Calculated properties

CdSnO3 (space group R32), gallium substitutional on cadmium, sublattice concentration 1/6 | DFT (PBEsol) | lattice parameter along the a axis: 5.529 angstrom | c lattice constant: 14.45 angstrom | avg. dopant–NN distance (6 neighbors): 2.095 angstrom | relative change in mean atomic volume: -1.598 %
Hf2SnGeO8 (space group I-4m2) | DFT (PBEsol) | lattice parameter along the a axis: 6.726 angstrom | c lattice constant: 6.519 angstrom | density ρ: 7.615 g/cc | mean nearest-neighbour distance: 1.890 angstrom | mean Ge–neighbor distance (4 nearest neighbors): 1.765 angstrom
VHf2NbC4 (space group Pmmm), nitrogen substitutional on carbon (next to 4 Hf and 2 V), with 12.5% nitrogen | r2SCAN meta-GGA | lattice parameter along the a axis: 3.162 angstrom | b-axis length: 4.513 angstrom | c lattice constant: 6.315 angstrom | avg. dopant–NN distance (6 neighbors): 2.278 angstrom | relative change in mean atomic volume: -0.479 %
Sn3S2Se4 (space group C2/m) | PBE+D3(BJ) | lattice parameter along the a axis: 13.57 angstrom | b-axis length: 3.781 angstrom | c lattice constant: 8.866 angstrom | density ρ: 5.535 g/cc | mean nearest-neighbour distance: 2.647 angstrom | conventional unit cell angle β: 103.8 deg
IrPtAl3 (space group P3m1) | DFT (PBE) | lattice parameter along the a axis: 4.204 angstrom | c lattice constant: 5.243 angstrom | density ρ: 9.687 g/cc | mean nearest-neighbour distance: 2.517 angstrom | separation of the closest pair of atoms: 2.510 angstrom
FeCo2Ni (space group P4/mmm) | DFT (PBEsol) | lattice parameter along the a axis: 3.475 angstrom | c lattice constant: 3.504 angstrom
ordered Hf0.5Zr0.5O2 (space group I-4m2), fluorine substitutional on oxygen (next to 1 Hf and 2 Zr), with 12.5% fluorine | DFT (PBEsol) | lattice parameter along the a axis: 4.066 angstrom | c lattice constant: 10.38 angstrom | avg. dopant–NN distance (3 neighbors): 2.206 angstrom | relative change in mean atomic volume: 1.686 %
AgAlO2 (space group Pna2_1) | r2SCAN meta-GGA | lattice parameter along the a axis: 5.392 angstrom | b-axis length: 6.969 angstrom | c lattice constant: 5.421 angstrom | density ρ: 5.441 g/cc | mean nearest-neighbour distance: 1.904 angstrom | separation of the closest pair of atoms: 1.754 angstrom [measured: a = 5.431, b = 6.98, c = 5.375 Å (diffraction, on the paper's own axes)]
matlockite-type BaFCl, bromine substitutional on chlorine, sublattice concentration 1/8 | DFT (PBE) | lattice parameter along the a axis: 4.459 angstrom | c lattice constant: 7.380 angstrom | avg. dopant–NN distance (9 neighbors): 3.400 angstrom | relative change in mean atomic volume: 1.174 %
In2Al2P3As (space group Pmm2) | r2SCAN meta-GGA | lattice parameter along the a axis: 4.058 angstrom | b-axis length: 8.093 angstrom | c lattice constant: 5.740 angstrom
TaMoCN (space group R3m), Ge substituting for C, 1 in 7 | DFT (PBEsol) | lattice parameter along the a axis: 3.156 angstrom | c lattice constant: 15.46 angstrom | avg. dopant–NN distance (6 neighbors): 2.505 angstrom | relative change in mean atomic volume: 4.369 %
TiSTe (space group P3m1) | PBE+D3(BJ) | lattice parameter along the a axis: 3.511 angstrom | c lattice constant: 6.101 angstrom | density ρ: 5.290 g/cc | mean nearest-neighbour distance: 2.521 angstrom | average layer-to-layer distance: 6.101 angstrom